Simulation summary

ScAlO3 (space group P21/m) was studied in PBEsol, where its mean atomic volume equals 11.8 A^3/atom. Experiment gives ScAlO3 (Pnma) a volume of 9.30 Å³/atom (293 K, diffraction). InGa<sub>2</sub>BP<sub>4</sub> (space group R3m) was studied in HSE06, where its computed lowest direct band-gap energy E<sub>dir</sub> equals 0.942 eV. lithium tetraselenophosphate (space group Pmn2<sub>1</sub>) was studied in HSE06, where its lattice constant a equals 8.186 Å, its b-axis lattice constant equals 6.926 Å, its c lattice constant equals 6.545 Å, its volumetric mass density equals 3.291 g/cc, its mean nearest-neighbor separation equals 2.323 Å and its shortest bond length from P to its first coordination sphere equals 2.205 Å. Within r2SCAN, ordered Sn<sub>0.5</sub>Ge<sub>0.25</sub>Si<sub>0.25</sub> (space group R-3m) (+2.4% (11-20) biaxial strain) is found to have a computed band gap E<sub>g</sub> of 0.00 eV. InGa<sub>3</sub>Al<sub>2</sub>N<sub>6</sub> (space group R3) (-3% (11-20) biaxial strain, out-of-plane dimension fixed) was studied in r2SCAN, where its electron band mass equals 0.24 m0. BaCdAsF (space group P4/nmm) (+0.75% strain applied along the [001] axis) was studied in PBEsol (remark: doubtful), where its static relative permittivity equals 19.4. Within r2SCAN, Li<sub>2</sub>Sn<sub>3</sub>PbTe<sub>6</sub> (space group C2/m) is found to have a mean atomic volume of 29.9 A^3/atom. Within PBEsol, RuWO4 (space group Cmmm) is found to have a computed band gap E<sub>g</sub> of 0.00 eV. Ti<sub>2</sub>InN (space group P6<sub>3</sub>/mmc) (-0.8% (10-10) biaxial strain) was studied in PET-MAD-S 1.6 (machine-learned potential), where its mean atomic volume equals 14.3 A^3/atom. C<sub>17</sub>H<sub>13</sub>F<sub>3</sub>O<sub>5</sub>S (space group P-1) (at 1 GPa) was studied in rVV10 (remark: without LO-TO splitting), where its highest phonon wavenumber at q = 0 (without LO–TO splitting) equals 3168 1/cm. GaB<sub>4</sub>AsSb<sub>4</sub> (space group Cm) (-1.2% (001) biaxial strain) was studied in r2SCAN, where its strain energy equals 3.735 meV atom⁻¹ and its mean biaxial stress (tension positive) equals -2.615 GPa. Within PBEsol+U, Hf<sub>2</sub>TiO<sub>5</sub> (space group Cmc2<sub>1</sub>) (at 8 GPa) (remark: doubtful: the cells may differ in a second way, such as a distortion that only some of them made, so their differences needn't come from the stated change) is found to have a net spin moment of 0.25 μ_B/atom. ordered Sn<sub>0.25</sub>Si<sub>0.75</sub>O<sub>2</sub> (space group Immm) (-0.75% strain applied along the [100] axis) was studied in r2SCAN, where its mean atomic volume equals 8.9 A^3/atom. Within PBEsol, BaZrV<sub>2</sub>O<sub>8</sub> (space group P-3m1) (remark: doubtful) is found to have a hole effective mass m<sub>h</sub>* harmonically averaged over directions of 2.089 m0. WTi<sub>3</sub>O<sub>8</sub> (space group Immm) was studied in r2SCAN, where its net spin moment equals 0.17 μ_B/atom. CaMgPH (space group R-3m) was studied in DD-PBE0, where its computed band gap E<sub>g</sub> equals 2.08 eV.